- TaHfCN (space group P4/mmm): DFT (PBEsol) enthalpy of formation -1.28 eV atom⁻¹
- AlIn2As3 (space group P3m1): PET-OMAD-S (machine-learned potential) arithmetic mean of the Voigt and Reuss shear moduli 27.68 GPa, Hill-averaged Young's modulus 71.48 GPa, elastic stiffness constant C11 99.77 GPa, elastic stiffness constant C12 38.49 GPa, elastic stiffness constant C13 32.03 GPa, elastic stiffness constant C33 109.4 GPa
- zinc-blende Si0.5Ge0.5, at 0.5 GPa: DFT-LDA volume per atom 20.5 A^3/atom
- ε-Ti2N (space group P42/mnm): DFT (PBEsol) average DOS within approximately ±0.2 eV of the Fermi level 0.466 states/eV per atom, Drude ħω_p (rms average over x, y and z) 3.930 eV, basal-plane Drude plasma energy ħω_p 3.222 eV, Drude plasma frequency for light polarized along c 5.057 eV, direction-averaged ρλ 12.54 10⁻¹⁶ Ω m², bulk resistivity × MFP, basal plane 19.04 10⁻¹⁶ Ω m²
- InNaSe2 (space group R-3m): DFT (PBE) arithmetic mean of the Voigt and Reuss shear moduli 23.34 GPa, Hill-averaged Young's modulus 57.99 GPa, elastic stiffness constant C11 81.50 GPa, elastic stiffness constant C12 25.75 GPa, elastic stiffness constant C13 18.46 GPa
- Al2AsSb (space group P-4m2), at 1 GPa: DFT (PBEsol) average electron effective mass 0.14 mₑ
- lanthanum oxychloride (space group P4/nmm), at 3 GPa: DFT (PBEsol) volume per atom 18.2 A^3/atom; vs experiment: LaOCl (P4/nmm) at ambient pressure: volume 19.46 Å³/atom (diffraction)
- AlAgRuTi (space group I-4m2): DFT (PBE) volume per atom 15.4 A^3/atom